First-principles data

DFT (PBE) gives an atomically thin sheet of CuInTe₂ (copper indium ditelluride) a formation energy of -0.14 eV atom⁻¹.
PBE+D4 predicts that CuPO₂H₂ (C2/m) has a theoretical minimum direct band gap of 1.138 eV.
PET-OMat-S (machine-learned potential) predicts that LiIn2H6 (P321) has a formation energy of 0.17 eV atom⁻¹.
PET-OMAD-S (machine-learned potential) predicts that Pb6SSe2Te3 (C2/m) (+1.2% biaxial strain in the (001) plane) has an atomic volume of 30.6 Å³ per atom.
DFT (PBE) gives Au₂PdSn (P6̄m2) a formation energy of 0.08 eV atom⁻¹.
DFT (PBE) gives ordered Cd₀.₅Hg₀.₅CaS₂ (P3m1) (remark: without LO-TO splitting) a highest phonon wavenumber at q = 0 (without LO–TO splitting) of 313 cm⁻¹.
PBE+D3(BJ) gives HgF₂ (mercury difluoride) (P4₂/mnm) (remark: doubtful) a lattice parameter c of 4.135 Å and a mean distance to the closest neighbouring atom of 2.090 Å.
vdW-DF-C09 predicts that In₂O₃ (indium sesquioxide) (P3₁21) has an atomic volume of 12.5 Å³ per atom. Experiment gives In2O3 (R-3c) a volume of 12.61 Å³/atom (diffraction).
r2SCAN meta-GGA predicts that Ag₃In₄ (I4/mmm) (-1.5% uniaxial deformation along [001]) has a density of states within about 0.2 eV of the Fermi energy of 0.322 states/eV per atom, an E(ε) − E(0) of 0.667 meV atom⁻¹ and a uniaxial tensile stress (negative in compression) of -0.467 GPa.
DFT-LDA gives Li₂NbBiO₆ (R3) (+2% strain along [0001], no Poisson relaxation) an orientationally averaged effective hole mass (harmonic average) of 1.892 m_e, an E(ε) − E(0) of 1.196 meV atom⁻¹ and a uniaxial tensile stress (negative in compression) of 2.198 GPa.
MACE-MPA-0 (machine-learned potential) gives Ti2Ta2Si3Ge (Pmm2) (+3.6% biaxial strain in the (001) plane) an E(ε) − E(0) of 28.01 meV atom⁻¹ and an average in-plane normal stress (+ tensile, − compressive) of 7.778 GPa.
optB86b-vdW gives CuGeSe₂ (P4mm) a density of states within about 0.2 eV of the Fermi energy of 0.347 states/eV per atom and a mean Fermi speed of 6.182 10⁵ m/s.